HSE06 gives orthorhombic HfZr<sub>2</sub>Pt<sub>4</sub>Ge<sub>4</sub> (Immm) (P = 4 GPa) a calculated band-gap energy of 0.00 eV.

RPA@r²SCAN predicts that CaAgO2 (P4/mmm) has a formation energy per atom of -1.63 eV atom⁻¹.

PET-MAD-S 1.6 (machine-learned potential) predicts that tetragonal YWO<sub>4</sub> (I4<sub>1</sub>/a) has a second-order elastic constant C<sub>44</sub> of 51.10 GPa, a polycrystalline Poisson's ratio ν (Hill average) of 0.404, a longitudinal sound velocity v<sub>l</sub> (polycrystalline) of 5.116 km/s, a v<sub>t</sub> (polycrystal) of 2.056 km/s and a θ<sub>D</sub> from the mean sound velocity of 298.3 K.

r²SCAN gives tetragonal CaMgPb<sub>2</sub>P<sub>4</sub> (I-4) a cell volume per atom of 28.7 A^3/atom.

HSE06 gives hexagonal NbMnAl (P6<sub>3</sub>/mmc) a density of states N(E) averaged over approximately E<sub>F</sub> ± 0.2 eV of 0.436 states/eV per atom, a spin polarization around the Fermi energy of 7.23 % and a largest local spin magnetic moment μ<sub>spin</sub> of 3.729 Bohr magnetons.

In experiments on NbS2 (phase not stated), the formation enthalpy is -356 kJ/mol (298.15 K). HSE06+D3(BJ) predicts that hexagonal NbS<sub>2</sub> (niobium disulfide) (P6<sub>3</sub>/mmc) (remark: doubtful: it includes the strain energy of another functional's geometry) has a formation energy per atom of -1.22 eV atom⁻¹.

MACE-MPA-0 (machine-learned potential) gives monoclinic NbPt (P2/m) (remark: without LO-TO splitting) an ω<sub>max</sub>(Γ) of 206 cm-1.

In the lab, InP (F-43m) shows a volume of 25.41 Å³/atom (diffraction). SevenNet-l3i5 (machine-learned potential) gives hexagonal InP (indium phosphide) (P6<sub>3</sub>/mmc) a cell volume per atom of 21.7 A^3/atom.

PBEsol predicts that trigonal Hf<sub>3</sub>CoNi<sub>2</sub>Si<sub>3</sub> (P3m1) has a calculated band-gap energy of 0.00 eV.

Experimentally, ScSb (Fm-3m) has a = 5.838 Å (diffraction). r²SCAN gives rock-salt scandium antimonide (Fm-3m) a unit cell dimension a of 5.882 Å, a mass per unit volume of 5.441 g/cc, a nearest-neighbor distance averaged over all atoms of 2.941 Å and a smallest separation between any scandium atom and another atom of 2.941 Å.

PBEsol gives tetragonal PdAgSn (P4/nmm) a cell volume per atom of 18.2 A^3/atom.

r²SCAN+D3(BJ) predicts that the hafnium tin telluride HfSnTe4 (P-3m1) has a mass per unit volume of 7.016 g/cc, a nearest-neighbor distance averaged over all atoms of 2.912 Å, a unit cell dimension a of 4.040 Å, a cell length c of 27.04 Å and a mean distance between the tellurium site and the 3 closest atoms of 2.912 Å.

HSE06 gives rhombohedral RuNiF<sub>6</sub> (R-3) (keeping the FeNiF<sub>6</sub> lattice) a largest local spin magnetic moment μ<sub>spin</sub> of 1.796 Bohr magnetons.

r²SCAN predicts that tetragonal MoRh<sub>8</sub> (I4/mmm) (-1% (001) biaxial strain) has a density of states N(E) averaged over approximately E<sub>F</sub> ± 0.2 eV of 0.939 states/eV per atom, an E<sub>strain</sub> of 4.296 meV per atom and a mean in-plane stress σ<sub>∥</sub> (positive = tensile) of -4.694 GPa.

r²SCAN predicts that W5Ge3 (I4/mcm) (+1.5% shear strain between [100] and [001]) has a nearest-neighbor distance averaged over all atoms of 2.562 Å, a min. Ge–1NN distance of 2.510 Å and a longest Ge–neighbour distance in the first coordination sphere of 2.861 Å.

r²SCAN gives monoclinic ordered Cd<sub>0.125</sub>Hg<sub>0.375</sub>Mg<sub>0.5</sub>S<sub>0.25</sub>Se<sub>0.75</sub> (Cm) (-1% uniaxial deformation along [010]) a m<sub>h</sub>* (harmonic average over directions) of 0.282 m₀, an E<sub>strain</sub> of 0.400 meV per atom and a σ<sub>uniaxial</sub> (tensile > 0) of -0.454 GPa.